According to LDA, Bi2S2Se (space group #71) has a theoretical minimum vertical band gap of 0.739 eV.
According to rev-vdW-DF2, TlPb2F5 (space group #139) (on the lattice of CsPb2F5) has an average nearest-neighbor distance of 2.441 Å and an average nearest-neighbor distance at the 12-coordinate Tl site of 3.130 Å.
According to PET-OMat-S (machine-learned potential), V5Cr3 (space group #123) has a G_VRH of 29.65 GPa, an isotropic Young's modulus in the Voigt–Reuss–Hill (VRH) scheme of 84.70 GPa, a stiffness matrix element C11 of 322.8 GPa, a stiffness matrix element C12 of 134.9 GPa, a stiffness matrix element C13 of 135.4 GPa and a stiffness matrix element C33 of 316.9 GPa.
According to HSE06, L12 TiPt3 (space group Pm-3m) (-0.5% uniaxial strain along [001]) (remark: doubtful) has a mean density of states in a window of roughly ±0.2 eV centred on EF of 0.216 states/eV per atom.
According to HISS, C28H20F4N6 (space group P21/m) (at 3 GPa) has a theoretical minimum vertical band gap of 0.256 eV. In experiments on C28H20F4N6 (P21/m) at ambient pressure, the optical gap is 0.81 eV (optical charge-transfer band).
At the WC level, Li2BaGeS3Se (space group #8) shows an effective mass of electrons of 0.40 mₑ.
According to PBEsol, K2HfHF5 (space group #38) (at 4 GPa) has a median ħω of optical transitions of 11.78 eV.
According to PBEsol, BeZnSe2 (space group #26) has an atomic volume of 19.5 A^3/atom.
At the HSE06 level, Sr2Pb2Mg2P2BiSb (space group Cm) (remark: doubtful: it includes the strain energy of another functional's geometry) shows a ΔEf of -0.62 eV per atom.
At the rev-vdW-DF2 level, HfZrSnTe6 (space group #148) shows a mean density of states in a window of roughly ±0.4 eV centred on EF of 0.481 states/eV per atom.
At the r²SCAN+SOC level, YPt3B2 (space group P6/mmm) shows a theoretical electronic band gap of 0.00 eV.
At the PET-OMat-S (machine-learned potential) level, Zr2SiC (space group P63/mmc) shows a ΔEf of -0.80 eV per atom.
At the HSE06 level, SrCu2O2 (space group #141) (+1% biaxial strain in the (110) plane) shows an atomic volume of 15.0 A^3/atom.
At the r²SCAN+rVV10 level, CaCrH6 (space group #148) shows a mean density of states in a window of roughly ±0.2 eV centred on EF of 0.127 states/eV per atom, a spin polarisation near the Fermi level of 7.64 % and a largest atomic spin magnetic moment of 2.229 μB.
According to r²SCAN+rVV10, BaIr2BAs (space group #107) (+1.8% shear strain between [110] and [001]) has a theoretical electronic band gap of 0.00 eV.
At the LDA level, germanium(IV) selenide (space group #122) (remark: doubtful: it relaxed to a cell whose proportions differ from the given one's by over 8%) shows an effective mass of electrons of 0.44 mₑ.